Hf4Ta2Al3C3 in C2/c | DFT-r2SCAN | unit-cell parameter a 9.608 Å | lattice parameter b 5.548 Å | cell parameter along the c axis 14.44 Å
BaRh2In in R-3m, (10-10) surface, 5.3 Å film | DFT-HSE06 (remark: doubtful: it includes the strain energy of another functional's geometry) | surface energy σ 0.8 J m-2
Cd4HgS3Se2 in R3m, (010) face, thickness t = 8.4 Å | HSE12s | computed min. direct gap 2.284 eV
Pd5Au in C2/m, (010) face, thickness t = 8.3 Å | r2SCAN+SOC (remark: doubtful: it includes the strain energy of another functional's geometry) | surface energy σ 1.8 J m-2
BaSr2Mg2In2 in R-3m | DFT-r2SCAN | formation energy from the elements -0.4 eV per atom
ScCo in Pm-3m, (110) surface, 8.7 Å film | DFT (LDA) (remark: doubtful) | net magnetic moment μ 0.1 Bohr magnetons per atom
MgCdSSe in P3m1, (11-20) face, thickness t = 6.3 Å | DFT-r2SCAN | surface energy σ 0.5 J m-2
Cd3SSeTe in Imm2 | DFT-r2SCAN | computed bandgap energy 0.9 eV
SnSi7C2Ge6 in Imm2 | DFT-HSE06 | density of electronic states g(E) within roughly 0.4 eV on either side of the Fermi level 0.119 states/eV per atom
LiYI4 in P2/m | r2SCAN+D3(BJ) (remark: doubtful) | hole eff. mass (directional harmonic avg.) 0.927 m_0
GeBi2Te4 in R-3m, Ta at the Ge position, site fraction 1/4 | rVV10 | energy of substitution 1.8 eV
C3Se2Cl4 in P21/m, neutral Cl vacancy (site 3 of 3), 36-atom simulation cell | r2SCAN+rVV10 | computed largest energy gap near the Fermi level 1.489 eV | computed electronic gap between occupied and empty levels 1.489 eV
Sr2Pd2Al in Fdd2 | DFT-r2SCAN | unit-cell parameter a 10.41 Å | lattice parameter b 15.70 Å | cell parameter along the c axis 6.048 Å | ρ 5.575 g/cc | average nearest-neighbor distance 2.794 Å | minimum distance between any two atoms 2.545 Å; vs observed: a = 10.415, b = 15.582, c = 6.044 Å (293 K, diffraction, on the paper's own axes)
AgAlS2 in Pna21 | OFR2 | computed bandgap energy 2.2 eV; vs observed: AgAlS2 (I-42d): band gap = 3.13 eV (single crystal, room-temperature gap)
PtTeCl2, sheet | WC | ionization potential 6.7 eV
Mg2SnSiN4 in I-42m, P substituting for N, 25% P | DSH | computed largest energy gap near the Fermi level 1.588 eV | computed electronic gap between occupied and empty levels 1.588 eV
WTiO4, (110) surface slab, thickness ≈ 7 Å, indexed as {100} in the underlying tetragonal cell | DFT-r2SCAN | work function φ 4.7 eV
YGeS in P4/nmm, (101) face, thickness t = 10.3 Å | DFT-PBEsol (remark: doubtful) | density of electronic states g(E) within roughly 0.2 eV on either side of the Fermi level 0.201 states/eV per atom
In2Te3 in P1 | rVV10 | unit-cell parameter a 4.359 Å | lattice parameter b 4.441 Å | cell parameter along the c axis 10.22 Å | ρ 5.897 g/cc | average nearest-neighbor distance 2.875 Å | avg. interlayer spacing 10.21 Å; vs observed: In2Te3 (β, sphalerite, F-43m): density = 5.73 g/cm³
In8As5Sb3 in Pm | r2SCANh | computed electronic gap between occupied and empty levels 0.000 eV
Pb8S5Se3 in P-1, neutral Se-on-Pb antisite (site 4 of 4), 32 atoms per supercell, pure elements as reference | OFR2 (remark: doubtful: it includes the strain energy of another functional's geometry) | E_form 2.4 eV
NaLi2CrO4 in I-42m, (100) face, thickness t = 7.5 Å | DFT-HSE06 (remark: doubtful: it includes the strain energy of another functional's geometry) | surface energy σ 0.7 J m-2
Co5NiS8 in F-43m, Au at the Ni position, site fraction 1/4 | DFT-r2SCAN | unit-cell parameter a 9.329 Å | ⟨d⟩ from the doped site to its 4 NNs 2.351 Å | change in average atomic volume 1.477 %
RhAl3 in P42/mnm, Ir at the Rh position, site fraction 1/8 | DFT-HSE06 | density of electronic states g(E) within roughly 0.4 eV on either side of the Fermi level 0.155 states/eV per atom
Ti2NbRu6Al3 in P-3m1 | DFT-HSE06 | density of electronic states g(E) within roughly 0.4 eV on either side of the Fermi level 0.558 states/eV per atom
Co3Pd3Ni in R3m, (11-20) face, thickness t = 3.9 Å | EAM (force field) | surface energy σ 2.0 J m-2
SrPb2O2Cl2 in C2/m | DFT-HSE06 (remark: doubtful: it includes the strain energy of another functional's geometry) | formation energy from the elements -1.7 eV per atom
RbK3Na2As2 in P3m1, neutral H interstitial, 32-atom simulation cell | BEEF-vdW (remark: doubtful: the moment doesn't fit the electron count, so bands are partly filled on this k-mesh) | net spin magnetization integrated over the cell 0.517 μB | highest spin magnetic moment among all atomic sites 0.043 μB
SnPt4Se10 in P-3m1, S at the Se position (site 5 of 5), 10% S-doped | DFT (LDA) | density of electronic states g(E) within roughly 0.4 eV on either side of the Fermi level 0.230 states/eV per atom
Ta5Mo2, (001) surface slab, parent-cubic {310} orientation, thickness of about 14 Å, with replacement of the outermost tantalum by niobium | DFT-r2SCAN | density of electronic states g(E) within roughly 0.2 eV on either side of the Fermi level 0.836 states/eV per atom
GeSb4Se4 in P-3m1 | r2SCAN+rVV10 | unit-cell parameter a 4.080 Å | cell parameter along the c axis 16.92 Å
Ti5C4O in Immm, (010) face, thickness t = 8.5 Å | DFT (LDA) | density of electronic states g(E) within roughly 0.2 eV on either side of the Fermi level 0.216 states/eV per atom